Computed values

Q: What does r2SCAN+D3(BJ) give for Ag2HgSnS2Te2 [C2] (remark: doubtful: the gap is so narrow that the bands may be inverted)?
A: The electron effective mass m* is 0.06 m₀.

Q: What does HSE06+BSE give for β-Si$_{3}$N$_{4}$ (at 9 GPa)?
A: The lowest direct exciton binding energy is 0.433 eV and the 589 nm refractive index with excitonic contributions included is 2.041.
In experiments on Si3N4 (β, P63/m) at ambient pressure, the refractive index is 2.05 (at 589 nm, least principal value). In experiments on Si3N4 (γ (spinel type), Fd-3m) at ambient pressure, the exciton binding energy is 0.6 eV.

Q: What does SevenNet-0 (machine-learned potential) give for CaAg2S2 [I4/mmm] (remark: without LO-TO splitting)?
A: The maximum zone-center phonon frequency (no LO-TO splitting) is 260 cm^-1.

Task: estimate the r2SCAN result for tetragonal Ir$_{2}$CuZn [P4mm] (+0.75% uniaxial strain along [100]).
Answer: min. optical phonon freq. at Γ (imag. as negative) 111.5 cm^-1

Q: What does PET-OMat-S (machine-learned potential) give for tetragonal CaZr$_{2}$Ru$_{2}$ [I4/mmm]?
A: The min. optical phonon freq. at Γ (imag. as negative) is 95.47 cm^-1.

Q: What does LDA give for cubic Pd$_{3}$In [Pm$\bar{3}$m] (+1.5% biaxial strain in the (111) plane, other dimensions held)?
A: The electronic DOS in a window of about ±0.2 eV centered on the Fermi energy is 0.832 states/eV per atom, the mean magnitude of the group velocity on the Fermi surface is 3.485 10⁵ m/s, the strain energy is 8.852 meV atom⁻¹ and the half-trace of the in-plane stress tensor (compression negative) is 5.924 GPa.

Task: estimate the PBEsol result for orthorhombic YRhIn$_{2}$ [Cmcm].
Answer: volume 21.1 A^3/atom

Task: estimate the LAK result for tetragonal PdAuCu [I4mm] (remark: doubtful: it relaxed to a cell whose proportions differ from the given one's by over 8%).
Answer: volume 15.9 A^3/atom

Task: estimate the PBEsol result for CsSnGaF6 [P1] (-1.2% uniaxial strain along [001]).
Answer: calculated direct gap E$_{g}$,dir 4.623 eV

Q: What does PET-OMat-S+D3(BJ) (machine-learned potential) give for hexagonal ordered Ba$_{0.5}$Ca$_{0.5}$As [P$\bar{6}$m2] (-2% uniaxial strain along [1-100])?
A: The volume is 30.6 A^3/atom.

Q: What does PET-OMAD-S (machine-learned potential) give for tetragonal ordered CdS$_{0.5}$Se$_{0.5}$ [P$\bar{4}$m2] (+4.5% biaxial strain in the (110) plane, other dimensions held)?
A: The strain energy is 35.10 meV atom⁻¹ and the half-trace of the in-plane stress tensor (compression negative) is 4.346 GPa.

Q: What does LDA give for orthorhombic Ga$_{2}$Al$_{2}$As$_{3}$Sb [Cmm2]?
A: The volume is 23.7 A^3/atom.

Q: What does r2SCAN give for tetragonal W$_{2}$C [I4/mcm]?
A: The volume is 11.9 A^3/atom.

Q: What does LDA give for tetradymite-type Sb$_{2}$SeTe$_{2}$ (+6.75% shear strain between [1-100] and [0001]) (remark: without LO-TO splitting)?
A: The maximum zone-center phonon frequency (no LO-TO splitting) is 182 cm^-1.
In the lab, unstrained Sb2SeTe2 (rhombohedral tetradymite-type, R-3m) shows a highest zone-centre phonon of 168 cm⁻¹ (300 K, polarised micro-Raman).

Task: estimate the HSE06 result for cubic Ba$_{2}$CeRuO$_{6}$ [Fm$\bar{3}$m].
Answer: calculated band gap 0.00 eV

Q: What does r2SCAN give for monoclinic Mg$_{2}$La$_{2}$Ag$_{2}$SiGe$_{3}$ [C2]?
A: The electronic DOS in a window of about ±0.4 eV centered on the Fermi energy is 0.405 states/eV per atom, the maximum zone-centre vibrational frequency of the computational cell is 339.5 cm^-1 and the mixing energy relative to MgLaAgSi$_{2}$ and MgLaAgGe$_{2}$ in the I$\bar{4}$m2 structure is 0.852 meV atom⁻¹.